First-principles data

Within PBEsol, HfZr3N4 in I4/mmm is found to have an elastic constant C33 of 594.4 GPa, an elastic constant C44 of 122.8 GPa, a Poisson's ratio (Hill) of 0.253, a speed of sound (longitudinal, polycrystalline) of 7.375 km/s, an isotropic aggregate V_S of 4.242 km/s and a Debye temperature from elastic constants of 618.0 K.
InGaN2 in R3m was studied in PBEsol, where its elastic constant C33 equals 318.2 GPa, its elastic constant C44 equals 59.16 GPa, its Poisson's ratio (Hill) equals 0.304, its estimated Vickers hardness (empirical correlation) equals 10.57 GPa, its speed of sound (longitudinal, polycrystalline) equals 6.133 km/s and its isotropic aggregate V_S equals 3.256 km/s.
layered LiRhO2 in R-3m was studied in PBEsol, where its elastic constant C33 equals 163.9 GPa, its elastic constant C44 equals 35.37 GPa, its Poisson's ratio (Hill) equals 0.328, its speed of sound (longitudinal, polycrystalline) equals 5.630 km/s, its isotropic aggregate V_S equals 2.849 km/s and its Debye temperature from elastic constants equals 452.0 K.
sellaite (MgF₂) was studied in PBEsol, where its elastic constant C33 equals 201.3 GPa, its elastic constant C44 equals 53.16 GPa, its Poisson's ratio (Hill) equals 0.281, its speed of sound (longitudinal, polycrystalline) equals 7.345 km/s, its isotropic aggregate V_S equals 4.052 km/s and its Debye temperature from elastic constants equals 606.4 K. In the lab, MgF2 (P42/mnm) shows a C33 of 204.7 GPa (sellaite, single crystal), a C44 of 55.2 GPa (single crystal, 298 K, ultrasonic pulse), a Poisson's ratio of 0.28 (298 K), a longitudinal speed of sound of 7.4 km/s (rutile, polycrystal), a transverse speed of sound of 4.164 km/s (rutile, polycrystal, 298 K, ultrasonic pulse) and a Debye temperature of 535 K (tetragonal, single crystal).
Within PBEsol, Ge3Si in P-4m2 (-1.5% biaxial strain in the (001) plane) is found to have an elastic constant C33 of 139.3 GPa, an elastic constant C44 of 65.51 GPa, a strain energy E_s of 4.489 meV/atom, a mean biaxial stress (tension positive) of -2.202 GPa, a Poisson's ratio (Hill) of 0.228 and a speed of sound (longitudinal, polycrystalline) of 5.700 km/s.
Within PBEsol, ordered Ga₀.₅Al₀.₅N in R3̄m (+1.6% uniaxial strain along [0001]) is found to have an elastic constant C33 of 574.0 GPa, an elastic constant C44 of 133.5 GPa, a strain energy E_s of 3.935 meV/atom, a tension-positive uniaxial stress of 9.034 GPa, a Poisson's ratio (Hill) of 0.208 and a speed of sound (longitudinal, polycrystalline) of 8.953 km/s.
Within PBEsol, delafossite AgInO2 in R-3m (+0.5% biaxial strain in the (0001) plane) is found to have an elastic constant C33 of 314.0 GPa, an elastic constant C44 of 11.52 GPa, a strain energy E_s of 0.271 meV/atom, a mean biaxial stress (tension positive) of 0.964 GPa and a Poisson's ratio (Hill) of 0.381.
Within r2SCAN, ordered Zr₀.₅Hf₀.₅N in P6̄m2 is found to have an elastic constant C33 of 561.2 GPa, an elastic constant C44 of 115.7 GPa, a Drude plasma energy ħω_p averaged over directions of 4.903 eV, an in-plane Drude plasma frequency of 3.417 eV, a Drude ħω_p (c-axis component) of 6.984 eV and a direction-averaged ρλ of 13.94 10⁻¹⁶ Ω m².
Within PBEsol, Li2CaGeO4 in I-42m is found to have an elastic constant C33 of 84.19 GPa, an elastic constant C44 of 55.05 GPa, a Poisson's ratio (Hill) of 0.274, a speed of sound (longitudinal, polycrystalline) of 6.430 km/s, an isotropic aggregate V_S of 3.587 km/s and a Debye temperature from elastic constants of 538.6 K.
Within PBEsol, RuNiSi₄ in P4/mmm is found to have an elastic constant C33 of 228.6 GPa, an elastic constant C44 of 72.96 GPa, a Drude plasma energy ħω_p averaged over directions of 5.095 eV, an in-plane Drude plasma frequency of 5.416 eV, a Drude ħω_p (c-axis component) of 4.383 eV and a direction-averaged ρλ of 13.09 10⁻¹⁶ Ω m².
2H-AlN (at 5 GPa) was studied in PBEsol, where its elastic constant C33 equals 369.9 GPa, its elastic constant C44 equals 113.0 GPa, its Poisson's ratio (Hill) equals 0.270, its speed of sound (longitudinal, polycrystalline) equals 10.70 km/s, its isotropic aggregate V_S equals 6.002 km/s and its Debye temperature from elastic constants equals 916.5 K. In experiments on AlN (P63mc) at ambient pressure, the Poisson's ratio is 0.25 (ceramic, 298 K) and the longitudinal speed of sound is 10.72 km/s (ceramic, hot pressed, 2 um grains, 1% voids). In experiments on AlN (hexagonal, P63mc) at ambient pressure, the C33 is 395 GPa (single crystal, 298 K) and the C44 is 118 GPa (single crystal, 298 K). In experiments on AlN (wurtzite, P63mc) at ambient pressure, the transverse speed of sound is 6333 m/s, or 6.333 km/s and the Debye temperature is 1150 K.
BaIr2P2 in I4/mmm was studied in PBEsol, where its elastic constant C33 equals 128.0 GPa, its elastic constant C44 equals 31.10 GPa, its Poisson's ratio (Hill) equals 0.283, its speed of sound (longitudinal, polycrystalline) equals 4.307 km/s, its isotropic aggregate V_S equals 2.369 km/s and its Debye temperature from elastic constants equals 292.4 K. As measured, it has a Debye temperature of 292 K (ThCr2Si2-type tetragonal, ceramic, calorimetric, low-temperature specific heat).
Within PBEsol, In₂BAsSb₂ in I4̄m2 is found to have an elastic constant C33 of 98.44 GPa, an elastic constant C44 of 35.81 GPa, a Poisson's ratio (Hill) of 0.312, an estimated Vickers hardness (empirical correlation) of 3.894 GPa, a speed of sound (longitudinal, polycrystalline) of 4.013 km/s and an isotropic aggregate V_S of 2.099 km/s.
BeZnSe₂ in P3m1 was studied in PBEsol, where its elastic constant C33 equals 156.2 GPa, its elastic constant C44 equals 31.11 GPa, its Poisson's ratio (Hill) equals 0.279, its speed of sound (longitudinal, polycrystalline) equals 4.931 km/s, its isotropic aggregate V_S equals 2.731 km/s and its Debye temperature from elastic constants equals 336.1 K.
TiWN in P4/nmm was studied in PBEsol, where its elastic constant C33 equals 343.6 GPa, its elastic constant C44 equals 82.59 GPa, its Poisson's ratio (Hill) equals 0.312, its speed of sound (longitudinal, polycrystalline) equals 5.902 km/s, its isotropic aggregate V_S equals 3.083 km/s and its Debye temperature from elastic constants equals 452.1 K.
CaC2-type BaO₂ was studied in PBE+D3, where its elastic constant C33 equals 122.0 GPa, its elastic constant C44 equals 23.73 GPa, its Poisson's ratio (Hill) equals 0.276, its speed of sound (longitudinal, polycrystalline) equals 4.613 km/s, its isotropic aggregate V_S equals 2.567 km/s and its Debye temperature from elastic constants equals 328.9 K.
Within PBEsol, CaMg₂N₂ in P3̄m1 (-1.6% biaxial strain in the (0001) plane) is found to have an elastic constant C33 of 177.1 GPa, an elastic constant C44 of 94.67 GPa, a strain energy E_s of 5.500 meV/atom, a mean biaxial stress (tension positive) of -4.285 GPa, a Poisson's ratio (Hill) of 0.222 and a speed of sound (longitudinal, polycrystalline) of 8.586 km/s.
Within PBEsol, SrGaSiH in P3m1 (+1.2% biaxial strain in the (0001) plane) is found to have an elastic constant C33 of 61.99 GPa, an elastic constant C44 of 43.89 GPa, a strain energy E_s of 2.691 meV/atom, a mean biaxial stress (tension positive) of 2.047 GPa, a Poisson's ratio (Hill) of 0.165 and a speed of sound (longitudinal, polycrystalline) of 5.086 km/s.
V₂WCN₂ in P3m1 was studied in r2SCAN, where its elastic constant C33 equals 912.9 GPa, its elastic constant C44 equals 258.9 GPa, its Drude plasma energy ħω_p averaged over directions equals 1.841 eV, its in-plane Drude plasma frequency equals 2.108 eV, its Drude ħω_p (c-axis component) equals 1.133 eV and its direction-averaged ρλ equals 37.94 10⁻¹⁶ Ω m².
Within PBEsol, NiCuAl₃ in P3m1 is found to have an elastic constant C33 of 294.2 GPa, an elastic constant C44 of 87.03 GPa, a Drude plasma energy ħω_p averaged over directions of 5.660 eV, an in-plane Drude plasma frequency of 5.954 eV, a Drude ħω_p (c-axis component) of 5.022 eV and a direction-averaged ρλ of 14.46 10⁻¹⁶ Ω m².
Within PBEsol, ordered Hg₀.₅Zn₀.₅S in R3m is found to have an elastic constant C33 of 121.2 GPa, an elastic constant C44 of 20.54 GPa, a Poisson's ratio (Hill) of 0.349, a speed of sound (longitudinal, polycrystalline) of 3.954 km/s, an isotropic aggregate V_S of 1.905 km/s and a Debye temperature from elastic constants of 226.8 K.
Within PBEsol, GaAl3N4 in P-4m2 (+1% uniaxial strain along [001]) is found to have an elastic constant C33 of 286.4 GPa, an elastic constant C44 of 169.7 GPa, a strain energy E_s of 0.562 meV/atom, a tension-positive uniaxial stress of 1.759 GPa, a Poisson's ratio (Hill) of 0.254 and a speed of sound (longitudinal, polycrystalline) of 9.348 km/s.
Within r2SCAN, HfVWC2 in R3m is found to have an elastic constant C33 of 489.8 GPa, an elastic constant C44 of 145.3 GPa, a Drude plasma energy ħω_p averaged over directions of 4.243 eV, an in-plane Drude plasma frequency of 4.215 eV, a Drude ħω_p (c-axis component) of 4.299 eV and a direction-averaged ρλ of 15.74 10⁻¹⁶ Ω m².
Within PBEsol, Y₂InN₃ in P3̄m1 is found to have an elastic constant C33 of 311.9 GPa, an elastic constant C44 of 80.62 GPa, a Poisson's ratio (Hill) of 0.267, a speed of sound (longitudinal, polycrystalline) of 6.643 km/s, an isotropic aggregate V_S of 3.746 km/s and a Debye temperature from elastic constants of 519.0 K.